Simulation summary

SnS2, sheet by r2SCAN -> electron affinity 5.24 eV
Fe3Co5 (Pmm2, No. 25), biaxial ε_∥ = -1.6%, (010) plane by PBEsol (remark: doubtful) -> longest distance from Co to its first shell of neighbours 2.433 Å, strain normal to the (010) plane 0.773 %
ordered NiGe0.4Si0.6 (P4/mmm, No. 123) by SevenNet-0 (machine-learned potential) (remark: doubtful: it relaxed to a cell whose proportions differ from the given one's by over 8%) -> energy of formation -0.27 eV/atom
CuMnO2 (C2/m, No. 12), [010] axis strained by +1.5%, remaining dimensions unchanged by PBEsol -> net moment 1.00 μB/atom
ordered AlP0.75Sb0.25 (Amm2, No. 38) by PET-MAD-S 1.6+D3(BJ) (machine-learned potential) -> volume 22.3 Å³/atom
HfW2CrN2 (P4mm) by LDA -> volume 11.5 Å³/atom
FePd (P63/mmc), +2% biaxial strain in the (0001) plane, other dimensions held by PBEsol -> theoretical band gap 0.00 eV
Hf2TiGeO8 (Cm, No. 8), biaxial ε_∥ = -0.5%, (001) plane by r2SCAN -> energy relative to the unstrained cell 0.709 meV/atom, mean in-plane stress, positive in tension -1.703 GPa
GaTe, sheet by PBE+D3 -> ionization energy 4.76 eV
NbW (I4_1/amd, No. 141), biaxial ε_∥ = -2%, (110) plane by PBE -> lattice constant a 6.479 Å, lattice constant c 6.344 Å, density 13.82 g/cm³, mean distance to the nearest neighbour 2.746 Å, shortest distance from Nb to its first shell of neighbours 2.746 Å, longest distance from Nb to its first shell of neighbours 2.826 Å
Sc3In2AlN6 (P3m1, No. 156), biaxial ε_∥ = +1.5%, (0001) plane by LDA -> theoretical smallest direct gap 1.248 eV
InGa2N3 (P6_3mc, No. 186), +2% [11-20] uniaxial strain by HSE06@PBE -> theoretical smallest direct gap 1.579 eV
HfTaSe4, freestanding sheet by PBEsol -> lattice constant a 3.556 Å, lattice constant b 6.184 Å, mean distance to the nearest neighbour 2.602 Å, height between the outermost atoms 3.253 Å
24R-silicon carbide by PET-OMAD-S (machine-learned potential) -> energy of formation -0.27 eV/atom; vs experiment: SiC (3C, F-43m): formation enthalpy = -62.7 kJ/mol (298 K)
Sr2HfPbO6 (P4/mmm, No. 123) by PBE -> density 7.335 g/cm³, mean distance to the nearest neighbour 2.252 Å, lattice constant a 5.940 Å, lattice constant c 4.215 Å, mean distance from the Pb site to its 6 nearest neighbours 2.135 Å
TaMoS4, freestanding sheet by rev-vdW-DF2 -> density of states within about 0.2 eV of the Fermi level 0.449 states/eV per atom
PtS2 (Fd-3m) by PBE -> volume 21.5 Å³/atom; vs experiment: PtS2 (P-3m1): volume = 18.26 Å³/atom (diffraction)
BaCaZr2O6 (Cmmm) by PBE -> energy relative to the Amm2 structure 4.87 meV/atom
ordered Cd0.25Zn0.75Se0.5Te0.5 (Pm, No. 6), biaxial ε_∥ = -2.4%, (001) plane by SevenNet-0 (machine-learned potential) -> energy relative to the unstrained cell 6.907 meV/atom, mean in-plane stress, positive in tension -1.633 GPa
ordered InGa0.5Al0.5S3 (R3, No. 146), external pressure of 4 GPa by PBE -> lattice constant a 6.321 Å, lattice constant c 16.82 Å, density 4.439 g/cm³, mean distance to the nearest neighbour 2.409 Å, shortest distance from Ga to its first shell of neighbours 2.388 Å, longest distance from Ga to its first shell of neighbours 2.579 Å
Cs2PdF6 (Fm-3m, No. 225), +1% [111] uniaxial strain by r2SCAN -> volume 20.2 Å³/atom; vs experiment: unstrained Cs2PdF6 (Fm-3m): volume = 20.25 Å³/atom (diffraction)
AuSbAsCl (P3m1, No. 156) by PBE+D3(BJ) -> lattice constant a 3.653 Å, lattice constant c 17.59 Å, density 7.011 g/cm³, mean distance to the nearest neighbour 2.533 Å
Na2SrGeS4 (I-42m, No. 121), +1.5% [001] uniaxial strain by HSE06@PBE -> theoretical band gap 3.61 eV; vs experiment: unstrained Na2SrGeS4 (trigonal): band gap = 3.8 eV
ordered Mg0.2Hg0.2Zn0.6S (R3m, No. 160) by SevenNet-l3i5+D3(BJ) (machine-learned potential) -> lowest optical phonon at the zone centre (negative if imaginary) 28.60 cm⁻¹